Zn4SSe2Te [P-4m2] by hybrid DFT (HSE06) -> calculated Eg (direct) 2.231 eV
ordered Y2S0.5Te2.5 [C2/m] by HISS (remark: doubtful) -> calculated Eg (direct) 0.635 eV
AgIn2F7 [R-3m], -1.5% uniaxial strain along [0001] by hybrid DFT (HSE06) -> calculated Eg (direct) 2.763 eV, energy difference ΔE with respect to the unstrained lattice 1.295 meV atom⁻¹, uniaxial normal stress (compression negative) -1.704 GPa
HfSnO4 [Cmmm] by DD-PBE0 -> calculated Eg (direct) 4.624 eV
Cu2ZnCl4 [I-42m] by DFT-PBEsol -> calculated Eg (direct) 1.312 eV
BiAs2InSe2Te4 [Pm], biaxially strained by +3% in the (001) plane, cell otherwise fixed by sX-LDA -> calculated Eg (direct) 0.554 eV
Cs2UO4 [Cmmm], [100] axis strained by +3%, remaining dimensions unchanged by hybrid DFT (HSE06) -> calculated Eg (direct) 4.013 eV, energy difference ΔE with respect to the unstrained lattice 2.582 meV atom⁻¹, uniaxial normal stress (compression negative) 0.989 GPa
NaSnCl3 [Pm], in the unit cell of CuSnCl3 by SOGGA -> calculated Eg (direct) 2.837 eV
Cu2ZnSiSe4 [Pmn21] by hybrid DFT (HSE06) -> calculated Eg (direct) 1.715 eV, median optical transition energy 6.089 eV; vs lab value: smallest direct gap 2.35 eV (wurtz-stannite, 300 K)
wolframite-type ScTaO4, -1.2% strain applied along the [010] axis by evGW0@r²SCAN -> calculated Eg (direct) 6.436 eV
ZnS [P3m1], +2% biaxial strain in the (10-10) plane by GW (G0W0@r²SCAN) -> calculated Eg (direct) 3.364 eV; vs lab value: unstrained ZnS (sphalerite, F-43m): band gap 3.6 eV
Ti3Si5C8 [P3m1], -2% biaxial strain parallel to (11-20) by DFT (r2SCAN) -> calculated Eg (direct) 1.002 eV
In2SSe2 [R3m] by HSE06+D3(BJ) -> calculated Eg (direct) 1.207 eV
Sc2O3 [Pbca], +2.4% biaxial strain parallel to (100) by GW (G0W0@r²SCAN) -> calculated Eg (direct) 6.295 eV; vs lab value: unstrained Sc2O3 (Ia-3): band gap 6.3 eV
Mg5SSeTe3 [R3m] by hybrid DFT (HSE06) -> calculated Eg (direct) 2.518 eV
CdI2-type HfSe2 by EV93 -> calculated Eg (direct) 1.711 eV; vs lab value: smallest direct gap 2.02 eV (1T, reflectivity)
Rb2PbSe2 [Ibam] by hybrid DFT (HSE06) -> calculated Eg (direct) 2.085 eV, orientationally averaged effective hole mass (harmonic average) 2.088 m_0
Yb2H3Br [P-3m1], in the unit cell of Eu2H3Br by hybrid DFT (HSE06) (remark: 4f levels left out) -> calculated Eg (direct) 2.871 eV
kesterite Cu2ZnSnS4, +2.4% biaxial strain parallel to (110) by BEEF-vdW (remark: doubtful: the gap is so narrow that the bands may be crossed or inverted) -> calculated Eg (direct) 0.070 eV
In3Al3As4P2 [Cm] by GW (G0W0@r²SCAN) -> calculated Eg (direct) 1.763 eV
Kr [Fm-3m] by rVV10 -> calculated Eg (direct) 6.760 eV; vs lab value: Kr (solid, Fm-3m): band gap 11.61 eV
Bi3SbTe6 [R-3m], P = 4 GPa by hybrid DFT (HSE06) -> calculated Eg (direct) 0.455 eV
PbZn3S2Se2 [Cmm2] by SOGGA11-X -> calculated Eg (direct) 4.309 eV
Cs3Cl2Br [P-6m2] by HSE06@PBE -> calculated Eg (direct) 5.702 eV
InB3P4 [P-4m2] by hybrid DFT (HSE06) -> calculated Eg (direct) 0.685 eV
Ba2SnTiO6 [Fm-3m], -4.5% strain applied along the [110] axis by hybrid DFT (HSE06) -> calculated Eg (direct) 4.672 eV, energy difference ΔE with respect to the unstrained lattice 25.52 meV atom⁻¹, uniaxial normal stress (compression negative) -13.67 GPa
rutile SnO2 by GW (G0W0@HSE06) -> calculated Eg (direct) 3.491 eV; vs lab value: band gap 3.7 eV (rutile)
epsilon-MoO3, -1.5% strain applied along the [100] axis by M08-SO -> calculated Eg (direct) 7.064 eV; vs lab value: MoO3 (orthorhombic alpha-MoO3, Pnma): smallest direct gap 3.2 eV (nanostructure, diffuse reflectance spectroscopy)
GaS [P-3m1] by rev-vdW-DF2 -> calculated Eg (direct) 1.297 eV; vs lab value: GaS (hexagonal layered, P63/mmc): smallest direct gap 3.1 eV
Cd2HfTiO6 [R3], -1.5% strain applied along the [0001] axis by DFT-PBEsol -> calculated Eg (direct) 3.189 eV
C2H6Cd [P21/c], +6.75% shear, axes [010] and [100] by DFT (LDA) -> calculated Eg (direct) 3.813 eV
ReSTe [F-43m], -1.5% strain applied along the [110] axis by SCAN0 -> calculated Eg (direct) 1.703 eV